[TPSS] NaCl-type KBr: bulk modulus B0 = 12 GPa [expt.: bulk modulus 15.2 GPa (NaCl type, mean cation polyhedral modulus, equals crystal's by symmetry)]
[Stillinger-Weber (force field)] wurtzite HgTe in P63mc, started as wurtzite: bulk modulus B0 = 42 GPa [expt.: HgTe (F-43m): bulk modulus 42.2 GPa (quoted from Landolt-Börnstein)]
[PET-MAD-S 1.6+D3(BJ) (machine-learned potential)] BaZnBiF in P4/nmm (remark: doubtful: the cell is unstable against strain in DFT): bulk modulus B0 = 40 GPa
[PBE] Mg2Cd2SeTe3 in Amm2: bulk modulus B0 = 36 GPa
[SevenNet-0 (machine-learned potential)] Sc2InGaO6 in P-3m1: bulk modulus B0 = 162 GPa
[PET-OMat-S (machine-learned potential)] Hf8Al4CN3 in P-3m1: bulk modulus B0 = 146 GPa
[MACE-MPA-0 (machine-learned potential)] WSiC2 in R3m: bulk modulus B0 = 176 GPa
[PBEsol] B1 YBi: bulk modulus B0 = 60 GPa
[r2SCAN] cubic CdS in F-43m: bulk modulus B0 = 61 GPa [expt.: CdS (P63mc): bulk modulus 62 GPa]
[AM05] rock-salt VN in Fm-3m: bulk modulus B0 = 338 GPa [expt.: VN (B1, Fm-3m): bulk modulus 268 GPa (film on MgO substrate)]
[LDA] CdNiCl4 in C2/m: bulk modulus B0 = 36 GPa
[GFN1-xTB (tight binding)] ordered AlP0.5As0.5 in Cm: bulk modulus B0 = 69 GPa